MoGa2 (space group Cmcm) was studied in HSE06, where its calculated band gap equals 0.00 eV. RbNa6Zn8InF24 (space group R3) was studied in r²SCAN+rVV10, where its calculated band gap equals 3.44 eV. Within HSE06, AgBr (space group Cmcm) is found to have a calculated band gap of 1.50 eV. Experiment gives AgBr (Fm-3m) a band gap of 2.5 eV (powder, UV-vis diffuse reflectance). Within r2SCAN, GaAl7N8 (space group Cm) is found to have a calculated band gap of 4.47 eV.